Simulation summary

Within LDA+SOC, a (0001) film of Sb (about 7 Å thick, with Sn for the outermost Sb) is found to have a work function Φ of 4.53 eV.

Within LDA, a freestanding sheet of TiPd$_2$Te$_4$Se$_2$ (P3m1, trigonal) (2 monolayers) (remark: doubtful) is found to have a work function Φ of 5.59 eV.

Within vdW-DF, a freestanding sheet of CuSnO$_2$ (P4mm, tetragonal) (4 monolayers) (remark: doubtful) is found to have a work function Φ of 4.80 eV.

The (11-20) surface of WC-type TaC (P-6m2) (10.6 Å film) was studied in r2SCAN+SOC, where its work function Φ equals 4.13 eV. In experiments on TaC (Fm-3m), the work function is 4.38 eV.